Task: estimate the PBE+D3 result for a two-dimensional (2D) nanosheet of monoclinic indium monoselenide (N = 3 layers).
Answer: conduction band minimum below the vacuum level 4.06 eV
Experiment gives InSe (layered, R3m) an electron affinity of 4.45 eV (few layers).

Task: estimate the DFT (PBE) result for a (112̄0) slab of MgZnO₂ in R3m, no. 160 (film thickness 4.9 Å).
Answer: surface energy γ 1.12 J m⁻²

Task: estimate the DFT (PBEsol) result for a neutral O vacancy (next to 2 Mg and 2 Si) in MgSiO3 in R32 (40-atom cell, from the pure elements) (remark: doubtful: it includes the strain energy of another functional's geometry).
Answer: defect formation energy 6.35 eV

Task: estimate the DFT (r2SCAN) result for neutral Li_Y in Li₂Y in Fd3̄m, no. 227 (24 atoms per supercell) (remark: doubtful: the average over energy may be far from the value at the Fermi level itself, and can even change the other way).
Answer: N(E) within ~0.4 eV of EF 0.837 states/eV per atom

Q: What does DFT (r2SCAN) give for chalcopyrite silver aluminum telluride?
A: The electron effective mass m* is 0.14 m₀.

Task: estimate the DFT (PBE) result for a (100) slab of C54 titanium disilicide (film thickness 3.6 Å).
Answer: mean nearest-neighbour distance 2.459 angstrom, extent of the slab's atomic coordinates along the surface normal 2.198 angstrom and minimum nearest-neighbour distance 2.443 angstrom

Task: estimate the DFT (r2SCAN) result for Cl_O (next to 4 Ti) in Hf₃Ti₃N₄O₆ in Amm2, no. 38 (with 16.7% chlorine).
Answer: total spin moment per cell 1 Bohr magnetons

Q: What does DFT (PBE) give for LiPd₄AgAl₂ in R3̄m, no. 166 (remark: doubtful)?
A: The N(E) within ~0.4 eV of EF is 0.373 states/eV per atom.

Q: What does rev-vdW-DF2 give for a two-dimensional (2D) nanosheet of palladium selenite in P2₁/m, no. 11 (1L)?
A: The cleavage energy Ecl is 0.40 J m⁻².

Task: estimate the DFT (r2SCAN) result for neutral Mg_Pb in MgPbO₂ in P4/nmm, no. 129 (pure-element reservoirs, 32-atom supercell) (remark: doubtful: it includes the strain energy of another functional's geometry).
Answer: defect formation energy -2.12 eV

Task: estimate the DFT (PBE) result for Bi substituting for Pd in Ag2PdO2 in C2/m (1 in 7).
Answer: energy of substitution -0.24 eV

Q: What does r2SCAN+D3(BJ) give for neutral V_C in Nb₃CN₂ in P6̄m2, no. 187 (24 atoms per supercell)?
A: The N(E) within ~0.4 eV of EF is 0.294 states/eV per atom.